Relaxed structures from a DFT study of interstitial W in Bi2Te3 (R-3m)

They can include metastable forms and reference structures, such as a clean host or a free molecule. Learned potentials proposed many of the starting structures, and made any amorphous part.

A periodic cell (Bi20Te30W, charge +2, net moment 2 μB), relaxed in DD-RSH-CAM:
51
Lattice="-10.9873 3.8061 0 -2.1975 6.3435 -10.4599 -2.1975 -8.8809 -10.4599" pbc="T T T"
Te -4.42 -2.517 -20.888
Bi -13.17 -0.018 -18.872
Bi -8.743 -0.009 -18.813
Te -13.223 2.511 -17.151
Te -10.988 -1.278 -17.09
Te -6.616 -1.338 -17.091
Te -13.177 -2.527 -14.297
Te -8.799 -2.471 -14.305
Te -4.381 -2.452 -14.307
Te -11.002 1.313 -14.337
Te -13.129 5.098 -14.291
Te -6.542 1.419 -14.216
Te -8.625 5.076 -14.246
Bi -6.591 -3.747 -12.587
Bi -13.23 0 -12.607
Bi -8.877 0.012 -12.559
Bi -10.959 3.758 -12.59
Bi -10.996 -3.787 -12.514
Bi -4.319 0.033 -12.489
Bi -13.122 7.531 -12.523
Bi -6.565 3.883 -12.289
Te -4.416 -5.149 -10.573
Te -8.759 -5.093 -10.498
Te -10.979 -1.27 -10.462
Te -6.62 -1.235 -10.533
Te -13.146 2.552 -10.543
Te -10.989 6.346 -10.464
Te -8.822 2.524 -10.383
Te -4.362 2.505 -10.392
Te -6.565 6.42 -10.353
Bi -4.417 -2.613 -8.637
Bi -2.272 -6.469 -8.472
Bi -8.846 -2.455 -8.403
Bi -6.662 1.237 -8.436
Bi -2.104 1.258 -8.367
Bi -11.008 1.318 -8.336
Bi -4.389 5.017 -8.34
Bi -8.738 5.076 -8.319
Te -2.355 -3.805 -6.679
Te -4.438 -0.149 -6.71
Te -6.541 -3.719 -6.587
Te -8.839 -0.022 -6.635
Te -6.599 3.723 -6.62
Te -2.182 3.741 -6.621
Te -10.967 3.763 -6.589
W -4.392 -2.537 -5.233
Te -2.244 -1.354 -3.88
Te -8.745 2.566 -3.777
Te -4.365 2.608 -3.836
Bi -2.238 1.28 -2.114
Bi -6.512 1.396 -1.994

A periodic cell (Bi20Te30W, net moment 2 μB), relaxed in DD-RSH-CAM:
51
Lattice="-10.9873 3.8061 0 -2.1975 6.3435 -10.4599 -2.1975 -8.8809 -10.4599" pbc="T T T"
Bi -13.198 0.023 -18.847
Bi -8.806 0.012 -18.818
Te -6.594 -1.309 -17.172
Te -11.043 -1.183 -17.057
Te -13.201 2.477 -17.039
Te -8.775 2.476 -16.998
Te -8.724 -2.636 -14.732
Te -13.233 -2.436 -14.383
Te -11.024 1.34 -14.354
Te -4.297 -2.48 -14.314
Te -6.561 1.321 -14.267
Te -8.807 5.099 -14.267
Te -13.214 5.082 -14.219
Bi -6.36 -4 -12.652
Bi -11.247 -3.912 -12.645
Bi -13.131 0.002 -12.548
Bi -4.466 -0.034 -12.506
Bi -8.861 0.25 -12.515
Bi -11.032 3.813 -12.512
Bi -6.604 3.835 -12.506
Bi -13.212 7.59 -12.513
W -8.756 -2.573 -12.177
Te -8.791 -4.959 -10.544
Te -10.829 -1.342 -10.504
Te -6.75 -1.339 -10.519
Te -11.002 6.364 -10.484
Te -6.641 6.396 -10.488
Te -4.317 -5.131 -10.388
Te -2.209 -1.313 -10.448
Te -4.457 2.482 -10.445
Te -2.331 6.296 -10.433
Te -8.808 2.696 -10.314
Bi -4.436 5.046 -8.453
Bi -2.177 -6.369 -8.432
Bi -4.413 -2.595 -8.366
Bi -2.228 1.237 -8.427
Bi -10.98 1.264 -8.368
Bi -8.795 5.074 -8.375
Bi -6.668 1.243 -8.339
Bi -8.773 -2.547 -8.212
Te -2.237 -3.852 -6.682
Te -11.029 3.754 -6.662
Te -2.25 3.764 -6.723
Te -4.432 -0.041 -6.647
Te -6.654 3.726 -6.615
Te -8.847 -0.047 -6.535
Te -4.418 2.476 -3.986
Te -8.849 2.462 -3.919
Te -2.211 -1.251 -3.828
Bi -2.248 1.246 -2.145
Bi -6.636 1.282 -2.136

A periodic cell (Bi20Te30W), relaxed in DD-RSH-CAM with forces of up to 0.24 eV/Å left:
51
Lattice="-10.9873 3.8061 0 -2.1975 6.3435 -10.4599 -2.1975 -8.8809 -10.4599" pbc="T T T"
Bi -13.218 0.031 -18.869
Bi -8.807 0.038 -18.863
Te -6.571 -1.261 -17.219
Te -11.04 -1.156 -17.087
Te -13.189 2.44 -17.05
Te -8.775 2.492 -17.03
Te -8.739 -2.569 -14.729
Te -13.227 -2.438 -14.382
Te -4.352 -2.501 -14.277
Te -10.988 1.34 -14.312
Te -6.536 1.328 -14.256
Te -8.804 5.091 -14.259
Te -13.227 5.07 -14.221
Bi -11.245 -3.951 -12.597
Bi -13.128 -0.008 -12.561
Bi -6.392 -4.022 -12.54
Bi -4.465 -0.051 -12.494
Bi -8.794 0.27 -12.482
Bi -11.038 3.818 -12.516
Bi -6.597 3.848 -12.494
Bi -13.208 7.576 -12.506
W -8.821 -2.555 -12.282
Te -10.814 -1.35 -10.553
Te -6.77 -1.375 -10.552
Te -8.802 -4.944 -10.548
Te -10.993 6.362 -10.48
Te -6.637 6.4 -10.482
Te -4.254 -5.155 -10.366
Te -2.207 -1.31 -10.448
Te -4.47 2.481 -10.433
Te -2.361 6.263 -10.388
Te -8.814 2.717 -10.296
Bi -4.432 5.051 -8.451
Bi -2.145 -6.367 -8.44
Bi -4.41 -2.586 -8.395
Bi -6.673 1.228 -8.356
Bi -2.228 1.247 -8.429
Bi -10.985 1.269 -8.378
Bi -8.797 5.081 -8.378
Bi -8.79 -2.558 -8.195
Te -2.242 -3.847 -6.697
Te -4.438 -0.047 -6.665
Te -11.037 3.744 -6.666
Te -2.25 3.779 -6.719
Te -6.681 3.699 -6.637
Te -8.867 -0.043 -6.545
Te -4.404 2.479 -3.959
Te -8.843 2.441 -3.899
Te -2.199 -1.245 -3.808
Bi -6.625 1.277 -2.132
Bi -2.235 1.261 -2.137

A periodic cell (Bi20Te30W, charge -1, net moment 3 μB), relaxed in DD-RSH-CAM:
51
Lattice="-10.9873 3.8061 0 -2.1975 6.3435 -10.4599 -2.1975 -8.8809 -10.4599" pbc="T T T"
Bi -13.178 -0.012 -18.867
Bi -8.768 -0.027 -18.859
Te -13.225 2.52 -17.163
Te -10.981 -1.278 -17.105
Te -6.613 -1.318 -17.114
Te -8.795 2.531 -17.036
Te -13.181 -2.554 -14.276
Te -8.773 -2.456 -14.266
Te -4.387 -2.482 -14.259
Te -11.001 1.329 -14.272
Te -6.565 1.526 -14.285
Te -13.138 5.106 -14.246
Bi -13.203 -0.009 -12.577
Bi -10.99 -3.792 -12.52
Bi -6.596 -3.776 -12.511
Bi -8.816 0.04 -12.525
Bi -4.36 0.036 -12.506
Bi -10.99 3.805 -12.506
Bi -13.181 7.607 -12.541
Bi -6.537 3.907 -12.369
Te -4.407 -5.199 -10.574
Te -2.206 -8.872 -10.452
Te -8.79 -5.109 -10.48
Te -10.971 -1.276 -10.482
Te -6.594 -1.226 -10.452
Te -13.161 2.549 -10.517
Te -11.006 6.356 -10.453
Te -8.785 2.543 -10.419
Te -4.359 2.511 -10.426
Te -6.595 6.386 -10.379
Bi -2.227 -6.412 -8.459
Bi -4.34 -2.668 -8.444
Bi -8.791 -2.538 -8.449
Bi -6.591 1.217 -8.395
Bi -10.981 1.271 -8.373
Bi -4.409 5.042 -8.368
Bi -8.806 5.075 -8.351
Bi -2.188 1.245 -8.339
Te -8.813 -0.072 -6.658
Te -2.203 3.764 -6.651
Te -2.195 -3.875 -6.577
Te -11.012 3.727 -6.609
Te -6.617 3.752 -6.642
Te -4.447 0.174 -6.415
W -4.386 -2.458 -5.602
Te -2.298 -1.349 -4.004
Te -6.397 -1.36 -3.902
Te -8.743 2.544 -3.779
Te -4.386 2.608 -3.787
Bi -6.57 1.273 -2.081
Bi -2.234 1.279 -2.066

A periodic cell (Bi20Te30W, charge +1, net moment 3 μB), relaxed in DD-RSH-CAM:
51
Lattice="-10.9873 3.8061 0 -2.1975 6.3435 -10.4599 -2.1975 -8.8809 -10.4599" pbc="T T T"
Te -4.411 -2.528 -20.9
Bi -8.774 -0.061 -18.853
Bi -13.176 -0.023 -18.873
Te -13.222 2.495 -17.166
Te -10.992 -1.292 -17.098
Te -6.623 -1.341 -17.112
Te -8.823 2.522 -17.056
Te -13.176 -2.519 -14.293
Te -8.777 -2.46 -14.288
Te -4.375 -2.462 -14.277
Te -10.985 1.313 -14.281
Te -6.569 1.465 -14.271
Te -8.607 5.045 -14.274
Te -13.137 5.084 -14.262
Bi -6.594 -3.758 -12.551
Bi -13.205 -0.004 -12.595
Bi -13.16 7.536 -12.556
Bi -10.993 -3.777 -12.535
Bi -8.819 0.012 -12.527
Bi -4.363 0.017 -12.487
Bi -10.988 3.756 -12.516
Bi -6.538 3.868 -12.375
Te -4.407 -5.162 -10.562
Te -8.774 -5.1 -10.5
Te -10.975 -1.275 -10.466
Te -6.583 -1.247 -10.457
Te -13.157 2.541 -10.52
Te -11.003 6.349 -10.486
Te -8.791 2.528 -10.411
Te -4.355 2.513 -10.421
Te -6.595 6.38 -10.395
Bi -2.246 -6.468 -8.479
Bi -4.357 -2.653 -8.398
Bi -8.825 -2.478 -8.425
Bi -6.615 1.234 -8.422
Bi -11.013 1.278 -8.369
Bi -2.149 1.264 -8.369
Bi -4.402 5.023 -8.37
Bi -8.787 5.057 -8.338
Te -8.818 -0.056 -6.648
Te -11.007 3.732 -6.617
Te -6.619 3.731 -6.643
Te -2.198 3.757 -6.648
Te -2.185 -3.896 -6.549
Te -4.429 0.146 -6.493
W -4.387 -2.427 -5.522
Te -2.272 -1.304 -3.941
Te -8.762 2.574 -3.793
Te -4.372 2.633 -3.825
Bi -2.244 1.349 -2.054
Bi -6.548 1.385 -2.043

A periodic cell (Bi20Te30W, charge +1, net moment 1 μB), relaxed in DD-RSH-CAM:
51
Lattice="-10.9873 3.8061 0 -2.1975 6.3435 -10.4599 -2.1975 -8.8809 -10.4599" pbc="T T T"
Bi -13.174 -0.024 -18.899
Bi -8.766 -0.049 -18.874
Te -13.214 2.49 -17.169
Te -10.998 -1.285 -17.117
Te -6.609 -1.335 -17.125
Te -8.787 2.516 -17.034
Te -13.177 -2.528 -14.299
Te -8.773 -2.456 -14.281
Te -4.381 -2.471 -14.279
Te -11.008 1.309 -14.274
Te -8.581 5.007 -14.292
Te -13.124 5.07 -14.273
Te -6.565 1.513 -14.24
Bi -13.216 -0.01 -12.589
Bi -13.17 7.542 -12.577
Bi -10.993 -3.786 -12.531
Bi -6.59 -3.736 -12.529
Bi -8.836 0.028 -12.512
Bi -4.339 0.031 -12.491
Bi -10.979 3.756 -12.503
Bi -6.536 3.886 -12.326
Te -4.414 -5.185 -10.57
Te -8.767 -5.11 -10.523
Te -10.965 -1.279 -10.479
Te -6.586 -1.217 -10.451
Te -13.159 2.557 -10.534
Te -11.035 6.359 -10.508
Te -8.793 2.532 -10.405
Te -4.362 2.498 -10.418
Te -6.593 6.405 -10.386
Bi -2.246 -6.46 -8.479
Bi -4.353 -2.663 -8.385
Bi -8.798 -2.489 -8.397
Bi -6.588 1.205 -8.407
Bi -10.999 1.28 -8.356
Bi -2.186 1.257 -8.355
Bi -4.404 5.027 -8.374
Bi -8.779 5.056 -8.347
Te -2.216 -3.916 -6.577
Te -8.815 -0.053 -6.642
Te -11.018 3.737 -6.622
Te -6.624 3.755 -6.65
Te -2.19 3.768 -6.65
Te -4.438 0.165 -6.396
W -4.389 -2.461 -5.567
Te -2.311 -1.341 -3.952
Te -8.76 2.568 -3.812
Te -4.37 2.671 -3.8
Bi -2.241 1.33 -2.053
Bi -6.55 1.363 -2.067
Te -0.024 0.006 -0.012

A periodic cell (Bi20Te30W, charge +1, net moment 1 μB), relaxed in HSE06:
51
Lattice="-10.9873 3.8061 0 -2.1975 6.3435 -10.4599 -2.1975 -8.8809 -10.4599" pbc="T T T"
Te -15.331 1.26 -20.866
Bi -8.852 -0.063 -19.062
Bi -13.21 0.076 -18.811
Te -8.812 2.283 -17.158
Te -6.815 -1.2 -17.113
Te -13.253 2.555 -17.142
Te -10.856 -1.197 -17
W -8.794 -0.069 -15.348
Te -8.744 -2.702 -14.531
Te -13.162 -2.471 -14.283
Te -4.369 -2.485 -14.261
Te -6.591 1.289 -14.317
Te -10.973 1.385 -14.317
Te -13.157 5.121 -14.174
Te -8.778 5.12 -14.225
Bi -10.99 -3.792 -12.578
Bi -13.191 -0.025 -12.563
Bi -6.615 -3.73 -12.515
Bi -4.389 -0.057 -12.517
Bi -8.835 0.152 -12.538
Bi -6.617 3.858 -12.48
Bi -13.195 7.636 -12.46
Bi -10.941 3.927 -12.421
Te -4.388 -5.068 -10.525
Te -8.825 -5.034 -10.512
Te -6.606 -1.321 -10.488
Te -6.583 6.282 -10.532
Te -11.007 -1.285 -10.387
Te -2.221 -1.26 -10.427
Te -4.408 2.572 -10.391
Te -10.96 6.332 -10.429
Te -8.767 2.658 -10.337
Bi -2.214 -6.281 -8.439
Bi -8.858 -2.559 -8.44
Bi -4.347 -2.56 -8.423
Bi -6.588 1.195 -8.391
Bi -2.183 1.238 -8.398
Bi -8.744 5.001 -8.412
Bi -4.429 4.969 -8.393
Bi -10.959 1.28 -8.337
Te -2.182 -3.833 -6.676
Te -8.801 -0.064 -6.664
Te -4.408 -0.089 -6.663
Te -6.608 3.665 -6.673
Te -2.219 3.779 -6.669
Te -10.989 3.795 -6.638
Te -2.179 -1.263 -3.768
Te -8.793 2.565 -3.783
Te -4.369 2.577 -3.787
Bi -6.579 1.306 -2.077
Bi -2.218 1.285 -2.107
